Calculated properties

Formula & Space group & System & experimental value & Theory & Remark & Result \\
\hline
W5V3 & Cmmm & - & - & DFT (PBEsol) & doubtful: two programs disagree under PBEsol & reflectance at 589 nm 54.44 %; index of refraction at 589 nm 3.214; optical constant k at λ = 589 nm 3.234; optical constant k at λ = 193 nm 2.939 \\
orthorhombic Pd$_{10}$CdGaAs$_{2}$ & Pmmm & biaxially strained by -0.5% in the (100) plane & - & r2SCAN meta-GGA & - & near-Fermi-level density of states (DOS, window half-width ≈ 0.4 eV) 0.297 states/eV per atom; strain energy per atom 0.484 meV atom⁻¹; average in-plane stress (tensile positive) -0.930 GPa \\
orthorhombic MoCu$_{3}$S$_{4}$ & Imm2 & - & - & HSE06 hybrid DFT & doubtful: it includes the strain energy of another functional's geometry & formation energy from the elements -0.36 eV per atom \\
CsBrF6 & R-3m & +3% uniaxial strain along [0001], other dimensions held & - & DFT (PBEsol) & doubtful & hole effective mass (harmonic mean over directions) 6.415 mₑ \\
Hg3ZnS2Te2 & P3m1 & - & - & SevenNet-0 (machine-learned potential) & - & Hill shear modulus 9.59 GPa; isotropic Young's modulus in the Voigt–Reuss–Hill (VRH) scheme 26.64 GPa; elastic tensor component C$_{11}$ 51.45 GPa; elastic tensor component C$_{12}$ 33.63 GPa; elastic tensor component C$_{13}$ 31.17 GPa; elastic tensor component C$_{33}$ 66.04 GPa \\
monoclinic Cd$_{3}$Zn$_{4}$Te$_{7}$ & Cm & - & - & DFT (PBEsol) & without LO-TO splitting & maximum zone-center phonon frequency (no LO-TO splitting) 186 1/cm \\
orthorhombic MgTiAg$_{4}$ & Cmmm & -0.75% [100] uniaxial strain & - & DFT (PBEsol) & - & near-Fermi-level density of states (DOS, window half-width ≈ 0.2 eV) 0.474 states/eV per atom; strain energy per atom 0.450 meV atom⁻¹; uniaxial stress σ (positive in tension) -1.294 GPa \\
KCoF3 & P4/mmm & +1.5% uniaxial strain along [001] & unstrained KCoF3 (P4/mmm): ordered moment = 3.33 μB (powder, for Co, neutron diffraction) & r²SCAN+rVV10 & - & near-Fermi-level density of states (DOS, window half-width ≈ 0.4 eV) 0.688 states/eV per atom; maximum site-projected spin moment 2.733 μ_B \\
RuCo4Si5 & Cmmm & - & - & r2SCAN meta-GGA & doubtful: it includes the strain energy of another functional's geometry & formation energy from the elements -0.34 eV per atom \\
tetragonal LiCo$_{2}$SbSe$_{4}$ & I$\bar{4}$2m & - & - & DFT (PBEsol) & - & formation energy from the elements -0.21 eV per atom \\
C28H20N2O4 & C2/c & at 3 GPa & C28H20N2O4 (C2/c): a = 23.385, b = 5.364, c = 17.487 Å (single crystal, 123 K, single-crystal X-ray diffraction, on the paper's own axes) & r²SCAN+D3(BJ) & doubtful: two programs disagree under rVV10 & b 5.278 angstrom \\
tetragonal Ti$_{2}$RuNi$_{2}$Si$_{5}$ & I4mm & ordered, space group I4mm, 69% unlike pairs & - & r²SCAN+rVV10 & - & volume per atom 12.6 Å^3/atom \\
rhombohedral Zr$_{4}$C$_{2}$PO & R$\bar{3}$m & - & - & SevenNet-l3i5 (machine-learned potential) & - & bulk elastic modulus 195 GPa \\
monoclinic strontium pyroniobate & C2/m & - & Sr2Nb2O7 (Cmc21): static permittivity = 48 (at 10 kHz) & DFT (PBEsol) & - & static dielectric constant ε$_{0}$ 11.7 \\
Ga4S2Se3Te & Pm & - & - & mTASK & - & near-Fermi-level density of states (DOS, window half-width ≈ 0.2 eV) 0.098 states/eV per atom \\
orthorhombic MgHg$_{2}$Pb$_{2}$Te$_{5}$ & Imm2 & - & - & HSE06 hybrid DFT & - & volumetric mass density 6.200 g cm⁻³; average nearest-neighbor distance 2.924 angstrom; unit-cell parameter a 4.731 angstrom; b 4.735 angstrom; c-axis length 35.34 angstrom; average of the 4 shortest interatomic distances from the Pb site 3.132 angstrom \\
Zr5Sb & Cmmm & - & - & MACE-MPA-0 (machine-learned potential) & doubtful: it relaxed to a cell whose proportions differ from the given one's by over 8% & volume per atom 22.5 Å^3/atom \\
trigonal Pt$_{2}$ZnGe$_{2}$ & P$\bar{3}$m1 & - & - & HISS+SOC & - & theoretical band gap E$_{g}$ 0.00 eV \\
hexagonal W$_{2}$AlC & P6$_{3}$/mmc & shear strain of +3.38% between the [11$\bar{2}$0] and [0001] directions & - & optB88-vdW & - & near-Fermi-level density of states (DOS, window half-width ≈ 0.2 eV) 0.671 states/eV per atom \\
orthorhombic Ta$_{6}$Co$_{5}$Cu & Immm & - & - & r2SCAN meta-GGA & - & near-Fermi-level density of states (DOS, window half-width ≈ 0.4 eV) 0.443 states/eV per atom; spin polarisation of the electronic states near the Fermi level 32.49 %; maximum site-projected spin moment 1.646 μ_B \\
hexagonal TiNiGe & P$\bar{6}$2m & - & - & TPSS & - & near-Fermi-level density of states (DOS, window half-width ≈ 0.2 eV) 0.655 states/eV per atom \\
tetragonal BaV$_{4}$O$_{6}$ & P4/mmm & - & - & HSE06 hybrid DFT & doubtful: it includes the strain energy of another functional's geometry & formation energy from the elements -2.49 eV per atom \\
ScOs2 & Fd-3m & - & - & HSE06 hybrid DFT & - & volume per atom 16.4 Å^3/atom \\
orthorhombic Ca$_{2}$In & Cmc2$_{1}$ & - & - & r²SCAN+rVV10 & doubtful: it includes the strain energy of another functional's geometry & relative energy vs. the P$\bar{6}$2m polymorph 111.6 meV atom⁻¹ \\